Simulation summary

compound & space group & case & method & result & measured \\
\hline
rhombohedral NaLi2Zn3P3 & R3m & gap: HSE06, wavelength: 589, thickness: 500 & r²SCAN with independent particles and HSE06's gap, at 589 nm & refractive index at 589 nm 3.41; optical birefringence at 589 nm 0.169 & - \\
orthorhombic LaOs2B2 & Fddd & - & DFT (PBE) & crystallographic density Dx 11.59 g/cm^3; E_coh per atom 7.15 eV/atom; density of states at the Fermi level 0.35 per eV per atom & - \\
cubic CaLaAl2 & Fm-3m & - & DFT (r2SCAN) & E_form -0.30 eV/atom & - \\
Sr2SiS4 & Pnma & - & r²SCANh & calculated minimum direct band gap 4.12 eV; crystallographic density Dx 2.80 g/cm^3; ΔE vs. competing phases 23 meV/atom & Sr2SiS4 (P21/m): optical gap = 4.35 eV (roughly, the onset of absorption, at an unstated temperature, by diffuse reflectance, on a powder); Sr2SiS4 (monoclinic, P21/m): density = 3.23 g/cm³ (X-ray density) \\
triclinic P2Br3Cl4 & P-1 & - & r²SCAN+D4 & mean atomic volume 31.8 Å3/atom & - \\
rhombohedral Na2TiTeO6 & R3 & - & DFT (r2SCAN) & bulk modulus K 88 GPa & - \\
trigonal AgAsCl & P-3m1 & - & r²SCAN+rVV10 & bulk modulus K 30 GPa & - \\
rhombohedral cesium hexafluorobismuthate & R-3 & - & DD-r²SCANH with spin-orbit coupling & calculated electronic band gap 9.08 eV & - \\
Ni2RuSe6 & P21/c & - & DFT (r2SCAN) & mean atomic volume 18.6 Å3/atom & - \\
Ba3MnRu2O9 & P-3m1 & - & r²SCAN+U & E_form -2.27 eV/atom & - \\
orthorhombic RbBi & P2_12_12_1 & - & HSE06+D3 & mean atomic volume 41.1 Å3/atom & - \\
cubic GdPtSn & F-43m & - & DFT (r2SCAN) & largest atom-resolved magnetic moment 7.14 Bohr magnetons; saturation magnetic polarisation Js 1.22 T; magnitude of the spin polarization at the Fermi level 63 %; lowest energy among non-FM spin configurations, referenced to FM 24 meV per magnetic atom & - \\
orthorhombic chromium sulfide chloride & Pmma & - & r²SCAN+rVV10 & largest atom-resolved magnetic moment 2.60 Bohr magnetons; saturation magnetic polarisation Js 0.00 T; lowest energy among non-FM spin configurations, referenced to FM -136 meV per magnetic atom & - \\
Li2SrGeO4 & Ama2 & - & the Bethe-Salpeter equation (on r²SCAN's bands) & BSE binding energy of the lowest singlet exciton 0.701 eV; energy offset ΔE of the lowest optically bright exciton from the lowest singlet state 0.000 meV; total oscillator strength f_tot of the first bright exciton 1.25 per nm³; polarization-maximized oscillator strength of the lowest bright excitonic transition 3.8 per nm³; E(S1) − E(T1) 273.8 meV & - \\
tetragonal GdCu2Br5 & I4/m & - & r²SCAN+rVV10 & crystallographic density Dx 5.24 g/cm^3; E_coh per atom 3.66 eV/atom & - \\
CsCl-type cesium fluoride & Pm-3m & - & hybrid DFT (HSE06) & calculated electronic band gap 7.96 eV & CsF (Fm-3m): band gap = 10.0 eV \\